DFT-PBE run on SnSi2 [P3m1], neutral tin-on-silicon antisite (Sn_Si) (next to 1 Si and 3 Sn), 24-atom supercell, Si-rich conditions (remark: doubtful) finished: formation energy E_f = -0.03 eV
DFT (LDA) run on magnesium tin nitride [R3m], (11-20)-oriented surface, 6.7 Å thick layer finished: ionization potential = 5.30 eV
PBE0@PBE run on hexagonal lanthanum oxysulfide, (11-20)-oriented surface, 6.1 Å thick layer finished: computed minimum direct band gap = 4.212 eV
DFT-PBEsol run on fcc silver, (111)-oriented surface, 12.0 Å thick layer (remark: doubtful: it includes the strain energy of another functional's geometry) finished: E_surf = 0.99 J m-2; vs measured: Ag (Fm-3m): mean surface energy 1.14 J/m²
PET-MAD-S 1.6 (machine-learned potential) run on 3R-MoTe2 [R3m], sheet, 1 layer (remark: doubtful: it includes the strain energy of another functional's geometry) finished: ΔHf = -0.29 eV/atom
DFT-PBE run on cuprite (copper(I) oxide), (111)-oriented surface, 7.5 Å thick layer finished: ionization potential = 4.85 eV; vs measured: ionisation energy 5.54 eV (cuprite, simple cubic, (111) face, 300 K, photoemission with 6 eV laser light)
DFT-PBE run on SnGe2STe2 [Cm] finished: lattice parameter along the a axis = 7.671 Å, unit-cell parameter b = 4.205 Å, unit-cell parameter c = 10.30 Å, crystallographic density Dx = 5.516 g/cm³, ⟨dNN⟩ = 2.720 Å, conventional unit cell angle β = 92.55 degrees
MACE-MPA-0 (machine-learned potential) run on Si3Ge5 [P-42m], neutral Ge vacancy (next to 1 Ge and 3 Si), under -1% of biaxial strain in the (001) plane, 32-atom cell, Si-rich finished: formation energy E_f = 2.42 eV
DFT (r2SCAN) run on ZrVC2 [R-3m] finished: ΔHf = -0.72 eV/atom
DFT (r2SCAN) run on ordered Hf0.75Zr0.25C [Pmmm], vanadium replacing zirconium, substitution level 1/4 finished: substitution energy E_sub = 1.89 eV
DFT (LDA) run on monoclinic zirconium dioxide [P21/c], (001)-oriented surface, 8.0 Å thick layer (remark: doubtful: the cells may differ in a second way, such as a distortion that only some of them made, so their differences needn't come from the stated change) finished: E_vac − E_CBM = 3.77 eV; vs measured: ZrO2 (phase not stated): electron affinity 2.07 eV
DFT-PBE run on mercury telluride, slab model of the (110) surface, approx. thickness 12 Å, Se instead of the outermost Te finished: E_vac − E_CBM = 4.73 eV
DFT-PBEsol run on ordered Al0.5Ga0.5As [Cm] finished: volume = 22.8 Å^3/atom
DFT (r2SCAN) run on D019 ZrNi3, platinum replacing nickel (Pt_Ni), substitution level 1/18 finished: lattice parameter along the a axis = 5.297 Å, unit-cell parameter c = 4.300 Å, average distance from the impurity site to the 12 nearest atoms = 2.672 Å, change in average atomic volume = 1.783 %
SCAN run on zinc-blende GaAs [F-43m], (110) surface, 4.0 Å film finished: E_vac − E_CBM = 3.67 eV; vs measured: electron affinity 4.07 eV (single crystal, (110) face, photoelectric threshold minus gap)
r²SCAN+D3(BJ) run on M'-yttrium tantalate [P2/c], (010)-oriented surface, 16.6 Å thick layer finished: ionization potential = 7.89 eV